SnSSe (space group P63mc, no. 186), +1% (0001) biaxial strain by GW (G₀W₀@PBE) => calculated energy band gap 1.41 eV; vs experiment: SnSSe (alloy, P-3m1): band gap = 1.59 eV (nanostructure, diffuse reflectance)
Fe2Co5Ni (space group I4/mmm, no. 139), -2% strain applied along the [001] axis by r²SCAN => calculated energy band gap 0.00 eV
TiMo3S6Te2 (space group P3m1, no. 156), +1.6% (0001) biaxial strain by r2SCAN+D3(BJ) => calculated energy band gap 0.00 eV
C4H6N6O3 (space group C2/c), -2.4% biaxial strain in the (001) plane by HISS => calculated energy band gap 3.71 eV
CuBiO2 (space group Pma2), at 5 GPa by rev-vdW-DF2 => calculated energy band gap 0.00 eV
TiNi2Ga (space group P4/mmm), +0.8% biaxial strain in the (001) plane by HSE => calculated energy band gap 0.00 eV
Xe (space group Fmmm) by rev-vdW-DF2 => calculated energy band gap 5.83 eV; vs experiment: Xe (Fm-3m): band gap = 9.3 eV (exciton series limit in absorption and reflection)
Ni2SiGe (space group Fm-3m), at 12 GPa by r²SCAN => calculated energy band gap 0.00 eV
ordered Cd0.75Hg0.25Te (space group Pm-3m, no. 221) by r²SCAN => calculated energy band gap 0.00 eV; vs experiment: Cd0.75Hg0.25Te (alloy, F-43m): optical gap = 1.03 eV (film, electrodeposited, annealed at 300 C, optical absorption)
In6Al2O (space group Fm-3m, no. 225) by TM => calculated energy band gap 0.00 eV
Mg3S2Se (space group P63mc, no. 186), under 2 GPa pressure by B3PW91 => calculated energy band gap 4.48 eV
As4N6O (space group Pnnm) by B1WC => calculated energy band gap 3.85 eV
Rb2K2AgAuSb2 (space group Pm) by HSE => calculated energy band gap 1.65 eV
ordered Cd0.5Zn0.5Se0.75Te0.25 (space group C2, no. 5), -1% (001) biaxial strain by B1WC => calculated energy band gap 1.62 eV
BaPtHgGa2 (space group I-4m2, no. 119) by r²SCAN => calculated energy band gap 0.00 eV
BN (space group R3m) by HSE => calculated energy band gap 6.58 eV; vs experiment: BN (phase not stated): band gap = 6.0 eV (indirect)
La4CuO7 (space group C2/m, no. 12) by MGGAC => calculated energy band gap 0.00 eV
CaGa2 (space group P6/mmm, no. 191) by GGA-PBEsol => calculated energy band gap 0.00 eV
Ca2MgPt4Al3 (space group P-4m2, no. 115) by TASK => calculated energy band gap 0.00 eV
ordered Hf0.25Zr0.75Se1.5Te0.5 (space group P3m1, no. 156), under 4.5 GPa pressure by N12-SX => calculated energy band gap 0.00 eV
Ba4PBiS (space group I4mm, no. 107) by r²SCAN => calculated energy band gap 0.86 eV
RbAlSbH (space group P63mc, no. 186) by GGA-PBEsol => calculated energy band gap 1.67 eV
Rb3TaSeTe3 (space group Cm, no. 8), Cm ordered phase, 47% dissimilar pairs by HSE => calculated energy band gap 2.29 eV
ordered FeTe0.5Se0.5S (space group Pm, no. 6) by MS2 => calculated energy band gap 0.00 eV